Simulation summary

| Crystal | Symmetry | System | Method | Volume [Å³/atom] | experiment |
|---|---|---|---|---|---|
| Cd2Zn3S2Te3 | R3m | +2% biaxial strain in the (0001) plane | PBEsol | 27 | - |
| Zr8Cu2GaPd | P422 | - | PET-OMat-S (machine-learned potential) | 20 | - |
| β-W-type Nb3In | - | - | PET-OMat-S (machine-learned potential) | 19 | volume = 18.64 Å³/atom (diffraction) |
| calcium carbide | I4/mmm | (001) in-plane biaxial strain of +1.5% | optB88-vdW | 16 | unstrained CaC2 (P-1): volume = 16.32 Å³/atom (diffraction) |
| AgAl3Bi2Se2 | P-4m2 | at 3 GPa | MS-PBEl | 27 | - |
| SrTiV2O8 | P-3m1 | (11-20) in-plane biaxial strain of +2.4% | HSE06 | 15 | - |
| Ga2AlP3 | Cm | at a pressure of 4 GPa | PBEsol | 19 | - |
| In2Cu3SnSb3 | Cm | -3% uniaxial strain parallel to [010] | r2SCAN | 22 | - |
| AlGaNAs | Pmm2 | ordered Pmm2 structure with 67% unlike-atom pairs | PET-OMAD-S (machine-learned potential) | 16 | - |
| Ti2Co3NiAl10 | Amm2 | -0.8% uniaxial strain parallel to [010] | HSE06 | 13 | - |
| Hf3Zr3PtPd | R3 | - | PBEsol | 19 | - |
| MgHfZnCd | Cm | - | PET-OMAD-S (machine-learned potential) | 19 | - |
| Ga4Te2SeS | R3m | - | HSE06+D3(BJ) | 25 | - |
| silicon monotelluride | C2 | +1% uniaxial strain parallel to [100] | r2SCAN+D3(BJ) | 31 | - |
| InGaP2 | Pmm2 | - | PET-OMat-S (machine-learned potential) | 19 | - |
| gallium trichloride | P-1 | - | rev-vdW-DF2 | 28 | GaCl3 (C2/m): volume = 29.31 Å³/atom (diffraction) |
| Ag2ZnBr2I2 | P1 | - | HSE06 | 34 | - |
| Zr5GaSn2 | I4/mcm | - | r2SCAN | 22 | - |
| tetragonal copper nitroprusside (FeCuC5N6O) | - | (110) in-plane biaxial strain of +0.8% | MACE-MPA-0 (machine-learned potential) | 20 | - |
| alpha-titanium aluminum carbide 312 | - | - | HSE03 | 13 | - |
| In2O3 | Pbcn | - | LDA | 12 | In2O3 (R-3c): volume = 12.61 Å³/atom (diffraction) |
| Mo3Si4C7 | R3m | - | r2SCAN | 11 | - |
| NaCaLaBr6 | P3 | - | r2SCAN | 28 | - |
| Nb4GaC3 | P63/mmc | -1.6% biaxial strain in the (0001) plane | PET-MAD-S 1.6 (machine-learned potential) | 13 | - |
| Cs4Au2PBi | Amm2 | - | MACE-MPA-0 (machine-learned potential) | 42 | - |
| n = 2 Ruddlesden–Popper Sr3Ti2O7 | - | (100) in-plane biaxial strain of -0.75% | MACE-MPA-0+D3(BJ) (machine-learned potential) | 13 | unstrained Sr3Ti2O7 (I4/mmm): volume = 12.92 Å³/atom (diffraction) |
| Al4GaNP4 | Imm2 | -2% uniaxial strain along [001] | PBEsol | 18 | - |
| Fe5CoRh2 | I4/mmm | (001) in-plane biaxial strain of -0.75% | LDA | 12 | - |
| Ni2GeO4 | Fd-3m | +1.5% uniaxial strain along [110] | r2SCAN | 10 | - |
| SnFe3 | Pm-3m | - | r2SCAN | 14 | SnFe3 (P63/mmc): volume = 13.98 Å³/atom (diffraction) |
| CrAg5 | C2/m | - | optB88-vdW | 17 | - |
| CdHg3PbSe5 | Imm2 | - | PBEsol | 31 | - |